DFT results

Formula  Symmetry  Case  Theory  Remark  Result  experiment
AuGaS2  I-42d  -  vdW-DF3-opt2  -  ΔE_f -0.42 eV atom⁻¹  -
Ca2IrInO6  C2/m  -  r²SCAN  -  ΔE_f -2.07 eV atom⁻¹  -
Ga2NP  Pmma  -  PBEsol+D3  doubtful: the cells may differ in a second way, such as a distortion that only some of them made, so their differences needn't come from the stated change  calculated band-gap energy 0.00 eV  -
CuAu-type NbIr  -  +2% strain applied along the [001] axis  PBEsol  doubtful: two programs disagree under PBEsol  refractive index n (λ = 589 nm) 3.973; 589 nm extinction coefficient 3.446  -
Ta3B4  Immm  -  MS-PBEl  -  ΔE_f -0.74 eV atom⁻¹  -
Ba3HfSnO7  I4mm  -  evGW0@r2SCAN  -  calculated direct gap E_g,dir 5.152 eV  -
ZrTiO4  C2/m  -  LDA+U  -  calculated band-gap energy 2.88 eV  ZrTiO4 (alloy, Pbcn): band gap = 3.65 eV (diffuse reflectance at room temperature)
Rb2PbSb2  Ibam  -  rVV10  -  calculated band-gap energy 0.28 eV  -
ZrSeTe  I2_12_12_1  -  MACE-MPA-0 (machine-learned potential)  -  ΔE_f -0.79 eV atom⁻¹  -
VGaO3  R3c  on the lattice of AlGaO3  r²SCAN  -  largest on-site spin moment 1.856 Bohr magnetons  -
PbB2Te4  I422  -  AM05  -  m_h* (harmonic average over directions) 0.311 mₑ  -
C2H6Zn  P2_1/c  -  HSE06+D3  -  lowest zone-centre optic mode frequency (negative when imaginary) 43.34 cm^-1  -